At the HSE06 level, ScAgZrS4 (Imma) shows a computed largest gap near EF of 1.417 eV and a computed energy of the lowest unoccupied state relative to the highest occupied state of 1.417 eV.
At the HSE06 level, Ag substituting for Ta in wolframite-type GaTaO4 (P2/c) (1 in 8) shows a computed largest gap near EF of 2.998 eV and a computed energy of the lowest unoccupied state relative to the highest occupied state of 2.102 eV. Experimentally, undoped GaTaO4 (P2/c) has a band gap of 4.61 eV (powder, diffuse reflectance).
At the DD-r2SCANH level, a neutral vacant bromine site (2-fold site) in tellurium tetrabromide (C2/c, monoclinic) (30-atom supercell) (remark: doubtful) shows a computed largest gap near EF of 2.128 eV.
At the r2SCAN-L level, a gallium-on-bismuth substitution in rhombohedral BiAlO3 (1 out of 8) shows a computed largest gap near EF of 3.135 eV and a computed energy of the lowest unoccupied state relative to the highest occupied state of 3.135 eV.
At the DD-r2SCANH level, Rb2KCoH6 (Fm-3m, cubic) shows a computed largest gap near EF of 6.569 eV and a computed energy of the lowest unoccupied state relative to the highest occupied state of 6.569 eV.
According to GGA-PBEsol, GdVO4 (I41/amd) has a computed largest gap near EF of 2.883 eV and a computed energy of the lowest unoccupied state relative to the highest occupied state of 2.883 eV.
According to HSE06, a neutral Ar interstitial in Nb6Mn3O11 (P-3m1) (40-atom cell) (remark: not the ground state) has a computed largest gap near EF of 1.111 eV, a computed energy of the lowest unoccupied state relative to the highest occupied state of 1.111 eV, a total spin magnetic moment of the cell of 30 Bohr magnetons and a largest local magnetic moment (spin contribution) of 4.483 Bohr magnetons.
According to r2SCAN+D3(BJ)-ATM, a bromine-on-sulfur substitution (next to 1 Cu and 3 Sc) in YSc4CuS8 (R3m, rhombohedral) (1 out of 16) has a computed largest gap near EF of 1.206 eV and a computed energy of the lowest unoccupied state relative to the highest occupied state of 0.000 eV.
At the AM05 level, KLaGeSe4 (P21, monoclinic) shows a computed largest gap near EF of 1.750 eV and a computed energy of the lowest unoccupied state relative to the highest occupied state of 1.750 eV.
According to HSE12, a rhenium-on-aluminum substitution (4-fold site) in θ-alumina (C2/m, monoclinic) (6.25% Re doping) has a computed largest gap near EF of 3.657 eV, a computed energy of the lowest unoccupied state relative to the highest occupied state of 3.657 eV, a total spin magnetic moment of the cell of 2 Bohr magnetons and a largest local magnetic moment (spin contribution) of 1.105 Bohr magnetons. Measurements on undoped Al2O3 (θ, C2/m) find a band gap of 7.4 eV.
According to rVV10, a phosphorus-on-sulfur substitution (site 2 of 3) in ordered W0.5Mo0.5S1.5Se0.5 (P-3m1, trigonal) (1 out of 18) (remark: doubtful) has a computed largest gap near EF of 0.328 eV.
At the HSE06 level, ordered In0.25Ga0.25Al0.5N (I-42m, tetragonal) shows a computed largest gap near EF of 3.143 eV and a computed energy of the lowest unoccupied state relative to the highest occupied state of 3.143 eV.
According to HSE06, HfTi2GeO8 (Cm, monoclinic) has a computed largest gap near EF of 4.277 eV and a computed energy of the lowest unoccupied state relative to the highest occupied state of 4.277 eV.
According to r2SCANh, zinc silicate phase II has a computed largest gap near EF of 4.323 eV and a computed energy of the lowest unoccupied state relative to the highest occupied state of 4.323 eV. Experiment gives Zn2SiO4 (willemite, R-3) a band gap of 5.4 eV.
According to AK13, a neutral sulfur antisite on the molybdenum site in ordered W0.5Mo0.5S1.5Te0.5 (R3m, rhombohedral) (24-atom supercell) has a computed largest gap near EF of 0.225 eV and a computed energy of the lowest unoccupied state relative to the highest occupied state of 0.000 eV.
At the HSE06 level, a neutral vacant mercury site in ordered Cd0.25Hg0.25Zn0.5Se (P-42m, tetragonal) (32-atom supercell) shows a computed largest gap near EF of 1.520 eV and a computed energy of the lowest unoccupied state relative to the highest occupied state of 0.000 eV.